{"formula": "Mo2S3Se", "sg": "Pmn21", "xc": "PBE+D3(BJ)", "calculated maximum gap around the Fermi energy [eV]": 0.766, "calculated E_LUMO − E_HOMO [eV]": 0.766, "lab value": "Mo2S3Se (alloy, P63/mmc): optical gap 1.79 eV (1 layer, photoluminescence)"}
{"formula": "MoSeTe", "sg": "P-6m2", "case": "Br substituting for Se, 1 in 8", "xc": "B3LYP", "remark": "doubtful: the step to a band edge, which was taken from another method's bands, may not hold here", "calculated maximum gap around the Fermi energy [eV]": 0.713, "calculated E_LUMO − E_HOMO [eV]": 0.713}